First-principles data

InGaCdO4 [R3m, no. 160]; GGA-PBEsol (remark: without LO-TO splitting); highest Γ-point phonon frequency: 602 1/cm
WPtS3Se [Cm, no. 8]; r2SCAN+rVV10 (remark: without LO-TO splitting); highest Γ-point phonon frequency: 400 1/cm
Hg3S2Se [P-4m2, no. 115]; GGA-PBEsol (remark: without LO-TO splitting); highest Γ-point phonon frequency: 262 1/cm
La6MoO12 [R-3, no. 148], at 4 GPa; r²SCAN (remark: without LO-TO splitting); highest Γ-point phonon frequency: 741 1/cm
Cd4ZnSTe4 [R3m, no. 160]; PET-OMAD-S (machine-learned potential) (remark: without LO-TO splitting); highest Γ-point phonon frequency: 267 1/cm
Y3Ga5O4 [C2, no. 5]; r²SCAN (remark: without LO-TO splitting); highest Γ-point phonon frequency: 640 1/cm
Ag2Cu5Al [I4/mmm, no. 139]; MACE-MPA-0 (machine-learned potential) (remark: without LO-TO splitting); highest Γ-point phonon frequency: 260 1/cm
Mo3Co2Ni [P-6m2]; SevenNet-0 (machine-learned potential) (remark: without LO-TO splitting); highest Γ-point phonon frequency: 275 1/cm
Hg2GeO4 [Fddd, no. 70]; GGA-PBEsol (remark: without LO-TO splitting); highest Γ-point phonon frequency: 753 1/cm
MgZn4Se3Te2 [R3m, no. 160], -1% biaxial strain in the (0001) plane; r²SCAN (remark: without LO-TO splitting); highest Γ-point phonon frequency: 318 1/cm
MgTe [R-3m, no. 166], +1% biaxial strain in the (0001) plane; r2SCAN+D3(BJ) (remark: without LO-TO splitting); highest Γ-point phonon frequency: 253 1/cm
YMnSi [P4/nmm]; r²SCAN (remark: without LO-TO splitting); highest Γ-point phonon frequency: 352 1/cm
RbKMgO2 [I4mm]; MACE-MPA-0 (machine-learned potential) (remark: without LO-TO splitting); highest Γ-point phonon frequency: 741 1/cm
NiGaSn [F-43m, no. 216]; GGA-PBEsol (remark: without LO-TO splitting); highest Γ-point phonon frequency: 203 1/cm
wurtzite InSb [P63mc, no. 186], -3% biaxial strain in the (0001) plane; PET-OMAD-S (machine-learned potential) (remark: without LO-TO splitting); highest Γ-point phonon frequency: 183 1/cm; vs experiment: unstrained InSb (zinc blende, F-43m): highest zone-centre phonon = 180 cm⁻¹ (Raman spectroscopy)
ScAu5 [P-62m, no. 189]; HISS (remark: without LO-TO splitting); highest Γ-point phonon frequency: 203 1/cm
MoTaSe4 [P-6m2, no. 187]; BEEF-vdW (remark: without LO-TO splitting); highest Γ-point phonon frequency: 328 1/cm
CuC2NH2Br [P-1, no. 2], +2.4% biaxial strain in the (010) plane; HSE06+D3(BJ) (remark: without LO-TO splitting); highest Γ-point phonon frequency: 3222 1/cm
Li5Pt [P4/mmm, no. 123]; r²SCAN (remark: without LO-TO splitting); highest Γ-point phonon frequency: 460 1/cm
TiFeCoSi [F-43m, no. 216], +1.5% biaxial strain in the (001) plane, other dimensions held; MACE-MPA-0 (machine-learned potential) (remark: without LO-TO splitting); highest Γ-point phonon frequency: 331 1/cm
LaAuSn [F-43m, no. 216]; r²SCAN (remark: without LO-TO splitting); highest Γ-point phonon frequency: 136 1/cm
skippenite (Bi2Se2Te), -0.75% biaxial strain in the (0001) plane; HSE06+D3(BJ) (remark: without LO-TO splitting); highest Γ-point phonon frequency: 184 1/cm; vs experiment: unstrained Bi2Se2Te (rhombohedral tetradymite-type, R-3m): highest zone-centre phonon = 159 cm⁻¹ (300 K, polarised micro-Raman)
InAlCl6 [C2], +1% biaxial strain in the (001) plane; r2SCAN+D3(BJ) (remark: without LO-TO splitting); highest Γ-point phonon frequency: 369 1/cm
CdBi3N [Pm-3m]; HSE (remark: without LO-TO splitting); highest Γ-point phonon frequency: 80 1/cm
NbRu2Pt [P4/mmm], +2.25% shear strain between [100] and [001]; PET-OMat-S (machine-learned potential) (remark: without LO-TO splitting); highest Γ-point phonon frequency: 203 1/cm
YAlIn2N4 [P-42m, no. 111]; HSE (remark: without LO-TO splitting); highest Γ-point phonon frequency: 655 1/cm
AgIn2 [Fm-3m, no. 225]; BEEF-vdW (remark: without LO-TO splitting); highest Γ-point phonon frequency: 110 1/cm
AuIn2SnBi [P3m1, no. 156]; HISS (remark: without LO-TO splitting); highest Γ-point phonon frequency: 137 1/cm
B2PAs [P-4m2, no. 115], -0.75% biaxial strain in the (100) plane; PET-OMat-S (machine-learned potential) (remark: without LO-TO splitting); highest Γ-point phonon frequency: 755 1/cm
Zr2S2SeTe [P3m1, no. 156], +1.5% biaxial strain in the (0001) plane; r2SCAN+D3(BJ) (remark: without LO-TO splitting); highest Γ-point phonon frequency: 309 1/cm
CaO, +1.6% uniaxial strain along [110], other dimensions held; GGA-PBEsol (remark: without LO-TO splitting); highest Γ-point phonon frequency: 279 1/cm; vs experiment: unstrained CaO (Fm-3m): highest zone-centre phonon = 295 cm⁻¹ (infrared dielectric response)
ZrCuGe2 [P4/nmm]; r²SCAN (remark: without LO-TO splitting); highest Γ-point phonon frequency: 246 1/cm